Simulation summary

When RbK2Cd3Sb3 [R32, No. 155] is calculated with HSEsol, the volume is 35.3 Å³/atom.

We ran r²SCAN+rVV10 on CsInTe2 [I4/mcm, No. 140] and found that its volume is 38.8 Å³/atom. As measured, CsInTe2 (C2/c) has a volume of 42.56 Å³/atom (293 K, diffraction).

When NaNbTeO6 [R3, No. 146] is calculated with r2SCAN, the volume is 12.3 Å³/atom.

We ran r2SCAN on GdPd3 [Pm-3m] and found that its volume is 17.4 Å³/atom. In the lab, it shows a volume of 16.98 Å³/atom (diffraction).

We ran r2SCAN on LuNi2Pb [Fm-3m, No. 225] and found that its volume is 16.6 Å³/atom.

We ran r2SCAN on LuPd2Al3 [P6/mmm] and found that its volume is 17.2 Å³/atom.

We ran r²SCAN+rVV10 on FeCr(BO3)2 [R32, No. 155] and found that its volume is 8.7 Å³/atom.

When Ca3AlAs3 [Pnma, No. 62] is calculated with r2SCAN, the volume is 24.6 Å³/atom.

When Cs3Mn4F12 [P4/mmm, No. 123] is calculated with r2SCAN, the volume is 15.8 Å³/atom.

When Co3GaSnS2 [R3m, No. 160] is calculated with PBE, the volume is 14.9 Å³/atom.

We ran r2SCAN on NaLi2VO4 [Pmn21, No. 31] and found that its volume is 11.6 Å³/atom.

When KCaBO3 [C2/c, No. 15] is calculated with r2SCAN, the volume is 13.4 Å³/atom.

We ran r2SCAN on ThFeNi4 [Cmmm, No. 65] and found that its volume is 14.2 Å³/atom.

When manganese selenide [P63/mmc, No. 194] is calculated with PBE, the volume is 19.3 Å³/atom. In experiments on MnSe (P63mc), the volume is 24.70 Å³/atom (diffraction).

When Dy2SiPo [R-3m, No. 166] is calculated with r2SCAN, the volume is 28.4 Å³/atom.

When strontium ferrate(IV) [R3m, No. 160] is calculated with r2SCAN, the volume is 11.8 Å³/atom.